Calculations on RbYIn2Br6 (space group R3) (+1.6% biaxial strain in the (10-10) plane) with SevenNet-l3i5 (machine-learned potential) yield a volume of 43.1 Å³ per atom.

With HSE, we obtain for copper zinc tin sulphide (Cu₂ZnSnS₄) (space group I4̄, #82) (-2.4% uniaxial strain along [110]) a volume of 20.0 Å³ per atom. As measured, unstrained Cu2ZnSnS4 (I-4) has a volume of 20.02 Å³/atom (293 K, diffraction).

With PET-MAD-S 1.6+D3(BJ) (machine-learned potential), we obtain for Fr4AuBr3 (space group Cmmm) (remark: doubtful: it relaxed to a cell whose proportions differ from the given one's by over 8%) a volume of 48.0 Å³ per atom.

Calculations on AlIr₂Cu₂₁ (space group P2/m, #10) with HSE12 yield a volume of 12.3 Å³ per atom.

With HSE, we obtain for CdSe (space group P42/mnm) (+4.5% biaxial strain in the (100) plane) a volume of 31.1 Å³ per atom. As measured, unstrained CdSe (P63mc) has a volume of 28.05 Å³/atom (diffraction).

Calculations on Na₅InF₈ (space group C2/m, #12) with HSE yield a volume of 15.1 Å³ per atom.

With MACE-MPA-0+D3(BJ) (machine-learned potential), we obtain for carbon dioxide (CO₂) (space group Pbcn, #60) (at 6 GPa) a volume of 12.1 Å³ per atom. In the lab, CO2 (Pa-3) at ambient pressure shows a volume of 14.82 Å³/atom (150 K, diffraction).

With optPBE-vdW, we obtain for FeNiAu₂ (space group P4mm, #99) a volume of 15.0 Å³ per atom.

With Tersoff (force field), we obtain for SiGe₄ (space group R3̄m, #166) (-1% biaxial strain in the (11-20) plane) a volume of 21.7 Å³ per atom.

Calculations on Pd₂Co₃Ni₂ (space group R3m, #160) (-2% biaxial strain in the (11-20) plane) with MACE-MPA-0 (machine-learned potential) yield a volume of 12.2 Å³ per atom.

With TM, we obtain for UAl2 (space group Fd-3m) (+3% uniaxial strain along [001]) a volume of 18.8 Å³ per atom.

With GGA-PBEsol, we obtain for KSbSeTe (space group R3m, #160) a volume of 31.5 Å³ per atom.

Calculations on Hf₂TiVO₈ (space group Pmmn, #59) with GGA-PBEsol yield a volume of 11.2 Å³ per atom.

Calculations on Mg₅BeNiO₈ (space group Immm, #71) with PBE0 yield a volume of 9.1 Å³ per atom.

Calculations on AlBiO₃ (space group P3̄m1, #164) with MACE-MPA-0 (machine-learned potential) yield a volume of 13.5 Å³ per atom.

Calculations on MgNi₆Ga (space group P4/mmm, #123) with MACE-MPA-0 (machine-learned potential) yield a volume of 11.9 Å³ per atom.

With MACE-MPA-0 (machine-learned potential), we obtain for CsLiSn₄Cl₁₀ (space group I422, #97) a volume of 30.5 Å³ per atom.

Calculations on AgIn5 (space group I4/mcm) with HSE yield a volume of 25.2 Å³ per atom.

Calculations on Pb5SnZnSe7 (space group R3m) with GFN1-xTB (tight binding) yield a volume of 25.0 Å³ per atom.

With r²SCAN, we obtain for Ga4B2P5Sb (space group P3m1) a volume of 18.5 Å³ per atom.

With WC, we obtain for YRu (space group Pm-3m) a volume of 19.1 Å³ per atom.

Calculations on LaCuPb (space group P6₃mc, #186) (+0.75% biaxial strain in the (10-10) plane) with PET-OMAD-S (machine-learned potential) yield a volume of 24.6 Å³ per atom.

Calculations on chalcopyrite copper aluminum selenide (space group I4̄2d, #122) (+3% biaxial strain in the (100) plane) with GGA-PBEsol yield a volume of 21.9 Å³ per atom. When unstrained CuAlSe2 (I-42d) is measured, the volume is 21.54 Å³/atom (diffraction).

Calculations on Mg₄Sn₃GeAs₈ (space group P1, #1) (+2% uniaxial strain along [001]) with PET-OMat-S (machine-learned potential) yield a volume of 28.1 Å³ per atom.